zirconium titanium lead oxide (ZrTi$_3$Pb$_2$O$_4$) in No. 38
functional: HSE06
computed bandgap energy: 0.0 eV

HfZrN$_2$O in No. 107
functional: BEEF-vdW
K$_0$: 152 GPa

YNbO$_4$ (yttrium niobate) in No. 216
functional: DD-RSH-CAM
computed lowest direct band-gap energy E$_{dir}$: 9.050 eV
experimental value: YNbO4 (C2/c): band gap = 4.4 eV (transmittance)

scandium ruthenium phosphide (Sc$_6$RuP$_2$) in No. 189
functional: HSE06
density of states N(E) averaged over approximately E$_F$ ± 0.2 eV: 0.880 states/eV per atom

lanthanum gallium indium oxide (LaGaIn$_2$O$_6$) in No. 148
functional: GW (G0W0 from r2SCAN)
computed lowest direct band-gap energy E$_{dir}$: 4.257 eV

Ta$_2$SiC in No. 194
functional: r2SCAN
remark: without LO-TO splitting
maximum zone-center phonon frequency (no LO-TO splitting): 622 1/cm

In$_7$As$_2$Sb$_5$ in No. 160
functional: r2SCAN
unit-cell edge length a: 4.549 Å
c: 78.00 Å
density ρ: 5.569 g/cc
average nearest-neighbor distance: 2.753 Å

Mg$_2$BN$_2$Cl in No. 15, in the unit cell of Mg$_2$BN$_2$Br
functional: HSE06+BSE
refractive index n at 589 nm with electron-hole interaction: 2.006

In3GaSbPAs2 in Cm
functional: SevenNet-l3i5 (machine-learned potential)
aggregate compressional wave velocity V$_P$: 3.824 km s⁻¹
transverse elastic wave velocity in the polycrystal: 2.041 km s⁻¹
Debye temperature from elastic wave velocities: 221.1 K

B$_3$P$_2$Sb in No. 156
functional: HSE06
computed bandgap energy: 0.8 eV

intermetallic MoNi$_2$ in No. 71, in the unit cell of MoPt$_2$
functional: EAM (force field)
lowest optical-branch frequency at the BZ center (negative for an imaginary mode): 78.25 1/cm

Ag$_2$Mg$_2$In$_2$TeSe$_5$ in No. 1
functional: r2SCAN
computed bandgap energy: 0.7 eV